Q: What does r²SCAN+rVV10 give for TlSn₂IrS₆ (space group #148)?
A: The net magnetic moment is 0.00 μB/atom.

Q: What does r²SCAN+U with independent particles and r²SCAN+U's gap, where absorption reaches 1 per μm give for Cr₃VO₆ (space group #146) (gap: own, wavelength: 589, thickness: 500)?
A: The photon energy at which absorption reaches 1 per μm is 1.39 eV.

Q: What does r²SCAN+rVV10 give for NaCu₂VSe₄ (space group #1)?
A: The formation energy is -0.70 eV/atom.

Q: What does GGA-PBE give for K₂S₂O₇ (space group #1)?
A: The volume is 17.7 Å³/atom.
In the lab, K2S2O7 (C2/c) shows a volume of 14.95 Å³/atom (diffraction).

Q: What does r²SCAN give for V₂MnFe (space group #225)?
A: The formation energy is -0.15 eV/atom.

Task: estimate the r²SCAN result for K4FeTe3O12 (space group R3m).
Answer: volume 14.2 Å³/atom

Task: estimate the r²SCAN+rVV10 result for ordered K₀.₅Na₀.₅NiF₃ (space group #155).
Answer: formation energy -2.61 eV/atom

Task: estimate the r²SCAN result for CuTaMoO₆ (space group #146).
Answer: formation energy -2.14 eV/atom